Simulation summary

Compound; Symmetry; System; Theory; Remark; Result
CaLiP; No. 62; -; r²SCAN; -; "density 2.27 g/cm³; energy above competing phases -80 meV/atom; cohesive energy 3.55 eV/atom"
CaLi₄O (001) surface; No. 139; -; r²SCAN; on the CaO side of (001), N next to Ca, H to O; energy of NH3's fragments side by side in r2SCAN -0.17 eV
V₁₀Sc₁₀C₁₉; No. 166; -; r²SCAN; -; "energy above competing phases 70 meV/atom; states at Fermi level 0.35 per eV per atom"
Ni20GaGe2B6; Fm-3m; -; r²SCAN; -; calculated band gap 0.00 eV
Zn₁₆AuGe₈Si₈As₃₁; No. 1; -; r2SCANh; -; "calculated band gap with spin-orbit coupling 0.88 eV; density 5.15 g/cm³; energy above competing phases 35 meV/atom"
TiZn₄Mg₁₁S₁₆ (103) surface; No. 139; -; r²SCAN; -; surface energy 0.61 J/m2
Cu₃LiSiSe₄; No. 62; -; r²SCAN; -; volume 19.2 Å³/atom
Pd₂La₂Se; No. 164; -; r²SCAN; -; bulk modulus 61 GPa
CsLa2Ir2Si7; Cmcm; -; GGA-PBEsol; -; "shear modulus 30 GPa; Young's modulus 72 GPa"
OsRe₆CN₂; No. 187; -; r²SCAN; -; volume 11.7 Å³/atom
Ba₃O₂Te (010) surface; No. 63; -; RPBE; -; adsorption energy of H by RPBE 1.57 eV
NiNbF8; P-1; (001) surface; HSE06, with the vacuum from r2SCAN+rVV10; -; "ionisation energy by HSE06 10.17 eV; electron affinity by HSE06 at the most stable face 8.22 eV"
Sn₂HoNaSe₄; No. 55; -; r²SCAN; -; energy of formation -1.20 eV/atom
TaWC2; R-3m; -; r²SCAN; -; volume 10.7 Å³/atom
ZnCdCa₃As₂S₂; No. 11; -; r2SCAN+rVV10; -; energy of formation -1.51 eV/atom
In4Se3; R-3m; -; r2SCAN+rVV10; -; "density 6.41 g/cm³; energy above competing phases 69 meV/atom; cohesive energy 3.16 eV/atom; states at Fermi level 0.45 per eV per atom"
ReWNbTa; No. 216; -; r²SCAN; -; calculated band gap 0.00 eV
BeLa₂Li₄SiO₈; No. 111; -; an estimate of Ce³⁺'s light (PBEsol ΔSCF and a learned potential's force constants); -; "estimated Stokes shift of Ce³⁺ 0.32 eV; estimated width of each of Ce³⁺'s two emission bands at 300 K 231 meV"
Ir₃CsO₆; No. 176; -; a learned potential, on slabs that it relaxed and DFT didn't; -; "mean surface energy of the equilibrium shape, from slabs that a learned potential relaxed and DFT didn't 0.71 J/m²; share of the equilibrium shape on its main form of face, from slabs that a learned potential relaxed and DFT didn't 56 %; flatness of the equilibrium shape, from slabs that a learned potential relaxed and DFT didn't 2.95; elongation of the equilibrium shape, from slabs that a learned potential relaxed and DFT didn't 1; sphericity of the equilibrium shape, from slabs that a learned potential relaxed and DFT didn't 0.77"
Ir₂SrO₆; No. 162; -; r²SCAN; -; bulk modulus 105 GPa
Ni₈Y₃Ge₈ (105) surface; No. 139; treated as non-magnetic; r²SCAN; -; surface energy 1.30 J/m2
Hf3Os2Sn2; I4/mmm; (001) surface; r²SCAN; -; surface energy 0.32 J/m2
TiK₄SiAs₄; No. 23; -; r2SCAN+rVV10; -; "density 3.02 g/cm³; energy above competing phases -11 meV/atom; cohesive energy 3.27 eV/atom"
Pd₃Te₂; No. 214; -; r²SCAN; -; volume 21.7 Å³/atom